DFT results

- Ca$_3$Mg$_2$Cu$_2$As$_4$ [P$\bar{3}$m1]: r2SCAN meta-GGA volume 21.3 Å³/atom
- Tl$_8$Al$_4$Si$_2$Te$_3$Se$_{11}$ [P1]: r²SCAN+rVV10 volume 30.1 Å³/atom
- BaAl$_2$Te$_4$ [P4/nbm]: r²SCAN+rVV10 volume 35.0 Å³/atom [measured: volume = 34.77 Å³/atom (diffraction)]
- Tl$_2$In$_2$SiSe$_6$ [I4/mcm]: r²SCAN+rVV10 volume 28.7 Å³/atom
- Pb$_7$PdAl$_{16}$Se$_{16}$S$_{16}$ [C2]: HSEsol volume 23.9 Å³/atom
- YFeGe$_2$O$_7$ [P2$_1$/c]: r²SCAN+U volume 12.1 Å³/atom [measured: YFeGe2O7 (P21/m): volume = 12.26 Å³/atom (diffraction)]
- Ta3CuC2S2 [R-3m]: r2SCAN meta-GGA volume 13.1 Å³/atom
- InGe$_3$O$_3$N$_3$ [P$\bar{3}$1m]: HSE06 hybrid DFT volume 12.7 Å³/atom
- Ba$_4$C$_7$ [P2$_1$2$_1$2$_1$]: r²SCAN+rVV10 volume 21.0 Å³/atom
- K2Zn21Se22 [Pm]: r²SCAN+rVV10 volume 22.9 Å³/atom
- Ti4PdZnGa10 [Immm]: r2SCAN meta-GGA volume 15.1 Å³/atom
- Mo$_4$PdAuN$_2$ [P2/m]: r2SCAN meta-GGA volume 13.0 Å³/atom
- Ru$_4$SeS$_7$ [Pm]: r2SCAN meta-GGA volume 15.8 Å³/atom
- ScZrMnAl$_3$ [P6$_3$mc]: r2SCAN meta-GGA volume 17.6 Å³/atom
- Hf$_4$PbB$_7$ [P$\bar{6}$m2]: r2SCAN meta-GGA volume 11.9 Å³/atom
- NaCl-type YP: r2SCAN meta-GGA volume 22.9 Å³/atom [measured: volume = 22.69 Å³/atom (diffraction)]